{"formula": "Ga4PN3", "sg": "P-43m", "xc": "PET-OMAD-S (machine-learned potential)", "atomic volume [Å³/atom]": 13.3}
{"formula": "C54 titanium disilicide", "sg": "Fddd", "xc": "r2SCAN meta-GGA", "atomic volume [Å³/atom]": 14.0, "experimental value": "volume = 14.14 Å³/atom (diffraction)"}
{"formula": "antifluorite dirubidium selenide", "xc": "DFT (PBEsol)", "atomic volume [Å³/atom]": 41.8, "experimental value": "volume = 42.97 Å³/atom (diffraction)"}
{"formula": "WRuN", "sg": "P4/nmm", "xc": "r2SCAN meta-GGA", "atomic volume [Å³/atom]": 11.6}
{"formula": "Ba2NH (barium hydride nitride)", "sg": "R-3m", "xc": "DFT (PBEsol)", "atomic volume [Å³/atom]": 23.2, "experimental value": "volume = 23.97 Å³/atom (293 K, diffraction)"}
{"formula": "ScLiS2", "sg": "R-3m", "xc": "PET-MAD-S 1.6 (machine-learned potential)", "atomic volume [Å³/atom]": 17.9}
{"formula": "zinc blende SnGe", "xc": "DFT (PBEsol)", "atomic volume [Å³/atom]": 28.5}
{"formula": "MoZrC2", "sg": "P-6m2", "xc": "DFT-LDA", "atomic volume [Å³/atom]": 11.0}
{"formula": "half-Heusler TiNiGe", "sg": "F-43m", "xc": "DFT (PBEsol)", "atomic volume [Å³/atom]": 14.6}
{"formula": "AlB2N2P", "sg": "P3m1", "xc": "DFT (PBE)", "atomic volume [Å³/atom]": 9.7}
{"formula": "L21 AlCu2Ti", "case": "under 8 GPa pressure", "xc": "DFT (PBEsol)", "atomic volume [Å³/atom]": 12.6, "experimental value": "AlCu2Ti (Fm-3m) at ambient pressure: volume = 13.66 Å³/atom (diffraction)"}
{"formula": "rock-salt AgBr", "sg": "Fm-3m", "case": "at 8 GPa", "xc": "PET-OMAD-S (machine-learned potential)", "atomic volume [Å³/atom]": 20.3, "experimental value": "AgBr (Fm-3m) at ambient pressure: volume = 24.04 Å³/atom (diffraction)"}
{"formula": "Al2AsSb", "sg": "P-4m2", "case": "under biaxial strain of +1% in the (001) plane", "xc": "DFT (PBE)", "atomic volume [Å³/atom]": 27.4}
{"formula": "rock-salt CaS", "sg": "Fm-3m", "case": "+1.5% biaxial strain in the (001) plane", "xc": "DFT (PBEsol)", "atomic volume [Å³/atom]": 22.9, "experimental value": "unstrained CaS (Fm-3m): volume = 23.03 Å³/atom (diffraction)"}
{"formula": "NaSbF6", "sg": "Fm-3m", "case": "at 5 GPa", "xc": "r2SCAN meta-GGA", "atomic volume [Å³/atom]": 15.8, "experimental value": "NaSbF6 (Fm-3m) at ambient pressure: volume = 17.13 Å³/atom (diffraction)"}
{"formula": "Li2NaAs", "sg": "Fm-3m", "xc": "DFT-LDA", "atomic volume [Å³/atom]": 15.5}
{"formula": "Li (metallic lithium)", "sg": "Im-3m", "case": "under biaxial strain of -1.5% in the (001) plane", "xc": "PET-MAD-S 1.6 (machine-learned potential)", "atomic volume [Å³/atom]": 21.3, "experimental value": "unstrained Li (Im-3m): volume = 21.61 Å³/atom (293 K, diffraction)"}
{"formula": "Li8S3O", "sg": "Pm-3m", "xc": "DFT-LDA", "atomic volume [Å³/atom]": 12.9}
{"formula": "fcc Ir", "sg": "Fm-3m", "case": "+1.5% biaxial strain in the (001) plane", "xc": "DFT-LDA", "atomic volume [Å³/atom]": 14.2, "experimental value": "unstrained Ir (Fm-3m): volume = 14.15 Å³/atom (diffraction)"}
{"formula": "wurtzite carborundum", "xc": "PET-OMAD-S (machine-learned potential)", "atomic volume [Å³/atom]": 10.4, "experimental value": "volume = 10.34 Å³/atom (diffraction)"}
{"formula": "Rh2LaSi2", "sg": "I4/mmm", "xc": "DFT-LDA", "atomic volume [Å³/atom]": 16.8}
{"formula": "zinc blende beryllium selenide", "case": "+1.2% [110] uniaxial strain", "xc": "GFN1-xTB (tight binding)", "atomic volume [Å³/atom]": 17.1}
{"formula": "Al3BN4", "sg": "P-43m", "xc": "DFT (PBE)", "atomic volume [Å³/atom]": 9.4}
{"formula": "Mg3Sb2", "sg": "P-3m1", "case": "+1.5% biaxial strain in the (0001) plane", "xc": "DFT (PBE)", "atomic volume [Å³/atom]": 27.6, "experimental value": "unstrained Mg3Sb2 (P-3m1): volume = 26.18 Å³/atom (diffraction)"}
{"formula": "AlB2-type ScB2", "sg": "P6/mmm", "case": "+0.8% biaxial strain in the (10-10) plane", "xc": "CHGNet 0.3.0 (machine-learned potential)", "atomic volume [Å³/atom]": 10.2, "experimental value": "unstrained ScB2 (P6/mmm): volume = 10.08 Å³/atom (diffraction)"}
{"formula": "rock-salt TiN", "sg": "Fm-3m", "case": "+2.4% uniaxial strain along [001]", "xc": "r2SCAN meta-GGA", "atomic volume [Å³/atom]": 9.6, "experimental value": "unstrained TiN (Fm-3m): volume = 9.51 Å³/atom (diffraction)"}
{"formula": "CsCl-type IrSc", "xc": "DFT (PBEsol)", "atomic volume [Å³/atom]": 16.3, "experimental value": "volume = 16.48 Å³/atom (diffraction)"}
{"formula": "ZnSiN2 (zinc silicon nitride)", "sg": "R3m", "case": "under biaxial strain of -1.5% in the (0001) plane", "xc": "DFT (PBEsol)", "atomic volume [Å³/atom]": 10.2}
{"formula": "ω-titanium", "case": "-1% [1-100] uniaxial strain", "xc": "PET-OMAD-S (machine-learned potential)", "atomic volume [Å³/atom]": 16.4, "experimental value": "unstrained Ti (P63/mmc): volume = 17.66 Å³/atom (diffraction)"}
{"formula": "HfRuN", "sg": "P3m1", "xc": "DFT (PBEsol)", "atomic volume [Å³/atom]": 13.1}
{"formula": "TaTiC2", "sg": "P4/mmm", "xc": "DFT-LDA", "atomic volume [Å³/atom]": 10.3}
{"formula": "NaCl-type strontium sulphide", "case": "under biaxial strain of -1.5% in the (001) plane", "xc": "DFT (PBEsol)", "atomic volume [Å³/atom]": 25.9, "experimental value": "unstrained SrS (Fm-3m): volume = 27.26 Å³/atom (diffraction)"}